TaZrC2 [#174]
functional: WC
formation energy per atom: -0.05 eV per atom

YTiS [#129]
functional: HSE06
wavenumber of the lowest-lying optical phonon at the Brillouin zone centre (negative if imaginary): 93.02 cm^-1

BaPtO3 [#63]
functional: HSE06
frequency of the highest optical mode at Γ in the computed cell: 638.7 cm^-1

C5H3ClN2O2 [#1]
functional: rVV10
wavenumber of the lowest-lying optical phonon at the Brillouin zone centre (negative if imaginary): 62.97 cm^-1

Nb4ZnGeC2 [#187]
functional: LDA
remark: doubtful: it includes the strain energy of another functional's geometry
formation energy per atom: -0.51 eV per atom

TiNi2 [#227], uniaxial ε_[001] = +1.6%, ε⊥ = 0
functional: PBEsol
density of states within about 0.2 eV of the Fermi energy: 1.343 states/eV per atom
E_strained − E_unstrained: 2.946 meV per atom
σ (uniaxial, tension positive): 4.746 GPa

GeSi8C [#160], pressurized to 8 GPa
functional: r2SCAN
wavenumber of the lowest-lying optical phonon at the Brillouin zone centre (negative if imaginary): 70.33 cm^-1

hexagonal close-packed Ir, ε_biax = +1.2% in the (11-20) plane
functional: PET-OMat-S (machine-learned potential)
mean atomic volume: 14.8 Å³/atom
observed: unstrained Ir (Fm-3m): volume 14.15 Å³/atom (diffraction)